Calculated properties

r²SCAN+D3(BJ) run on Zr6BiSb (space group #200), aluminum substituting for antimony (Al_Sb), 1 out of 8 finished: D(E) averaged from about 0.4 eV below to about 0.4 eV above EF = 1.224 states/eV per atom
HISS run on Fe6Ga2Al (space group C2/m) (remark: doubtful: the cells may be in different spin or electronic states, so their differences needn't come from the stated change) finished: D(E) averaged from about 0.4 eV below to about 0.4 eV above EF = 0.243 states/eV per atom, electron spin polarization in an energy window around EF = -21.79 %, largest local spin magnetic moment μ_spin = 2.959 μ_B
rev-vdW-DF2 run on RhPt5In2 (space group #55) finished: D(E) averaged from about 0.4 eV below to about 0.4 eV above EF = 0.796 states/eV per atom
HSE03 run on Zr3Ti3Ge2Si (space group #157), bismuth substituting for germanium (Bi_Ge), 1 out of 12 finished: D(E) averaged from about 0.4 eV below to about 0.4 eV above EF = 0.492 states/eV per atom
r²SCAN+rVV10 run on NbWCr2 (space group #123), neutral vacancy on the chromium sublattice (V_Cr), 32-site supercell finished: D(E) averaged from about 0.4 eV below to about 0.4 eV above EF = 0.705 states/eV per atom
rev-vdW-DF2 run on orthorhombic PtSi, niobium substituting for silicon (Nb_Si), 1 out of 16 finished: D(E) averaged from about 0.4 eV below to about 0.4 eV above EF = 0.302 states/eV per atom
PBEsol run on Zr10Mo10B2C13 (space group P1), far pair finished: D(E) averaged from about 0.4 eV below to about 0.4 eV above EF = 0.445 states/eV per atom
WC run on CuAl2-type Ta2Ni (space group I4/mcm) finished: D(E) averaged from about 0.4 eV below to about 0.4 eV above EF = 0.932 states/eV per atom
HSE06 run on Sc6Ag5Bi (space group #71), neutral vacancy on the silver sublattice (V_Ag) (site 1 of 3), 24-site supercell finished: D(E) averaged from about 0.4 eV below to about 0.4 eV above EF = 0.587 states/eV per atom
HSE06 run on Heusler NbCo2Al, neutral vacancy on the niobium sublattice (V_Nb), 32-site supercell finished: D(E) averaged from about 0.4 eV below to about 0.4 eV above EF = 0.407 states/eV per atom, cell spin magnetic moment = 18.43 μ_B, largest local spin magnetic moment μ_spin = 1.566 μ_B
SOGGA run on Li2Tl (space group #63) finished: D(E) averaged from about 0.4 eV below to about 0.4 eV above EF = 0.285 states/eV per atom
rVV10 run on Sn3Ge2Se10 (space group P-3m1), Pb substituting for Sn (site 2 of 2), 1 in 9 finished: D(E) averaged from about 0.4 eV below to about 0.4 eV above EF = 0.412 states/eV per atom
PBEsol run on VMo2S4 (space group #2), tantalum substituting for vanadium (Ta_V), 1 out of 4 (remark: doubtful: the cells may differ in a second way, such as a distortion that only some of them made, so their differences needn't come from the stated change) finished: D(E) averaged from about 0.4 eV below to about 0.4 eV above EF = 0.519 states/eV per atom
OFR2 run on full-Heusler Co2FeAl finished: D(E) averaged from about 0.4 eV below to about 0.4 eV above EF = 0.287 states/eV per atom, electron spin polarization in an energy window around EF = 41.77 %, largest local spin magnetic moment μ_spin = 2.756 μ_B [observed: CoFe0.5Al0.5 (Pm-3m): ordered moment 2.68 μB (film, 10 nm, for Fe, 300 K, XMCD sum rules)]
r²SCAN+SOC run on Ti3TaC3 (space group #63) finished: D(E) averaged from about 0.4 eV below to about 0.4 eV above EF = 0.347 states/eV per atom
BLYP run on La4IrZn3 (space group #69) finished: D(E) averaged from about 0.4 eV below to about 0.4 eV above EF = 0.772 states/eV per atom